Task: estimate the BLYP result for ordered Sn₁.₅Ge₁.₅N₄ in Pm (ε_biax = +0.75% in the (001) plane).
Answer: theoretical band gap 0.78 eV

Task: estimate the GGA-PBE result for SnGe₂O₆ in C2 (ordering with C2 symmetry, 33% of pairs unlike).
Answer: volume 15.5 Å³ per atom

Task: estimate the DFT-LDA result for BaWGe in P4/nmm.
Answer: density of states within about 0.2 eV of the Fermi level 0.462 states/eV per atom

Task: estimate the GGA-PBEsol result for wurtzite InP in P63mc (+2% biaxial strain in the (0001) plane).
Answer: theoretical smallest direct gap 0.517 eV
As measured, InP (P63mc) has a band gap of 1.42 eV (nanostructure, 300 K, photoluminescence).